{"compound": "TlO3Br", "space_group": "R3m", "measured": "a = 6.149, c = 8.049 Å (KBrO3 type)", "method": "r²SCAN", "remark": "doubtful: two programs disagree under PBEsol", "length of lattice vector c [angstrom]": 8.174}
{"compound": "Rb4STe", "space_group": "R-3m", "method": "r²SCAN+D3(BJ)", "calculated electronic band gap [eV]": 2.2}
{"compound": "SnGe2Si5", "space_group": "Pmm2", "method": "optB88-vdW", "heat of formation [eV atom⁻¹]": 0.1}
{"compound": "Al3InN2As2", "space_group": "Cm", "method": "LDA", "N(E) within ~0.2 eV of E_F [states/eV per atom]": 0.137}
{"compound": "Bi3Al5Se3", "space_group": "Pmm2", "method": "PET-MAD-S 1.6 (machine-learned potential)", "remark": "without LO-TO splitting", "highest optical phonon frequency at Γ [1/cm]": 403}
{"compound": "GaB2P3", "space_group": "P3m1", "system": "-1.6% biaxial strain in the (0001) plane", "method": "GGA-PBEsol", "mean atomic volume [Å³ per atom]": 14}
{"compound": "LaRhAsO", "space_group": "P4/nmm", "method": "r²SCAN", "calculated electronic band gap [eV]": 0.0}
{"compound": "WP2", "space_group": "C2/m", "method": "r²SCAN", "N(E) within ~0.2 eV of E_F [states/eV per atom]": 0.269}
{"compound": "Al3Ta2", "space_group": "P4/m", "method": "GGA-PBEsol", "calculated electronic band gap [eV]": 0.0}
{"compound": "B3 ZnO", "system": "+2.25% shear deformation between [001] and [110]", "measured": "unstrained ZnO (zinc blende, F-43m): band gap = 3.27 eV", "method": "WC", "calculated minimum direct band gap [eV]": 0.572}
{"compound": "Co2NiGe2", "space_group": "P3m1", "method": "GGA-PBEsol", "N(E) within ~0.2 eV of E_F [states/eV per atom]": 0.868, "Hill-averaged shear modulus G_H [GPa]": 74.20, "VRH-averaged elastic modulus E [GPa]": 197.2, "single-crystal elastic constant C11 [GPa]": 312.0, "single-crystal elastic constant C12 [GPa]": 178.6, "single-crystal elastic constant C13 [GPa]": 93.62}
{"compound": "CsBiO2", "space_group": "C2/c", "method": "r²SCAN", "calculated electronic band gap [eV]": 2.7}
{"compound": "MgRuSn", "space_group": "Pmmm", "method": "HSE", "N(E) within ~0.2 eV of E_F [states/eV per atom]": 0.351, "average electron speed at the Fermi level [10⁵ m/s]": 8.358, "Hill-averaged shear modulus G_H [GPa]": 56.91, "VRH-averaged elastic modulus E [GPa]": 144.4, "Poisson's ratio (Voigt–Reuss–Hill average)": 0.269, "aggregate compressional wave velocity V_P [km s⁻¹]": 5.182}
{"compound": "SnSi3", "space_group": "P-4m2", "system": "under 1 GPa", "method": "r²SCAN", "mean atomic volume [Å³ per atom]": 23}
{"compound": "HfSi3CGe3", "space_group": "Pmm2", "method": "HSE", "mean atomic volume [Å³ per atom]": 20}
{"compound": "NiSr2P", "space_group": "Amm2", "method": "LDA", "N(E) within ~0.2 eV of E_F [states/eV per atom]": 0.704, "average electron speed at the Fermi level [10⁵ m/s]": 2.478}
{"compound": "TlOsOCl4", "space_group": "C2/m", "system": "under biaxial strain of +3% in the (100) plane, other dimensions fixed", "method": "rVV10", "N(E) within ~0.2 eV of E_F [states/eV per atom]": 0.661, "strain energy per atom [meV atom⁻¹]": 19.84, "mean in-plane normal stress in the tension-positive convention [GPa]": 4.298}
{"compound": "Pb5SSe3Te", "space_group": "I4mm", "system": "-0.75% uniaxial strain along [001]", "method": "GGA-PBEsol", "lowest zone-centre optic mode frequency (negative when imaginary) [1/cm]": -39.41}
{"compound": "HfZrNb2Si2", "space_group": "I4mm", "method": "MS0", "N(E) within ~0.2 eV of E_F [states/eV per atom]": 0.476}
{"compound": "AlGa4As3N2", "space_group": "C2", "method": "AK13", "electron band mass [m0]": 0.13}
{"compound": "RhY", "space_group": "P6_3/mmc", "method": "optB88-vdW", "N(E) within ~0.2 eV of E_F [states/eV per atom]": 0.438, "average electron speed at the Fermi level [10⁵ m/s]": 4.523}
{"compound": "B4AsP3", "space_group": "Cm", "method": "PET-OMAD-S (machine-learned potential)", "aggregate compressional wave velocity V_P [km s⁻¹]": 9.407, "polycrystalline shear wave velocity [km s⁻¹]": 5.898, "Θ_D (elastic) [K]": 843.1}
{"compound": "CaCo2SiSn", "space_group": "I4mm", "method": "GGA-PBEsol", "lowest zone-centre optic mode frequency (negative when imaginary) [1/cm]": 141.7}
{"compound": "CuBeP", "space_group": "F-43m", "method": "PBEsol+D3(BJ)", "remark": "without LO-TO splitting", "highest optical phonon frequency at Γ [1/cm]": 424}
{"compound": "Pd3W", "space_group": "P6_3/mmc", "method": "LDA", "mean atomic volume [Å³ per atom]": 14}
{"compound": "CdRb3H5", "space_group": "I4/mcm", "method": "r²SCAN", "calculated minimum direct band gap [eV]": 3.659}
{"compound": "KTaO3", "space_group": "Pm-3m", "system": "+1.2% shear strain between [001] and [110]", "measured": "unstrained KTaO3 (Pm-3m): electronic permittivity = 4.592, refractive index = 2.2256 (single crystal, at 633 nm, refractive index at 1539 nm)", "method": "r²SCAN", "direction-averaged optical dielectric constant": 4.910, "isotropically averaged refractive index n(λ → ∞)": 2.216}
{"compound": "Ga5P2AsSb2", "space_group": "I-4m2", "method": "PET-MAD-S 1.6 (machine-learned potential)", "lowest zone-centre optic mode frequency (negative when imaginary) [1/cm]": 53.47}
{"compound": "Be3N2", "space_group": "P63/mmc", "system": "-1.2% biaxial strain in the (0001) plane", "measured": "unstrained Be3N2 (Ia-3): volume = 6.75 Å³/atom (diffraction)", "method": "TM", "mean atomic volume [Å³ per atom]": 7}
{"compound": "AlCoIrSc", "space_group": "I-4m2", "method": "r²SCAN", "mean atomic volume [Å³ per atom]": 14}
{"compound": "TiCuB", "space_group": "Cmcm", "method": "optB88-vdW", "mean atomic volume [Å³ per atom]": 11}
{"compound": "γ-TaNO", "measured": "volume = 13.51 Å³/atom (diffraction)", "method": "PET-OMAD-S (machine-learned potential)", "mean atomic volume [Å³ per atom]": 13}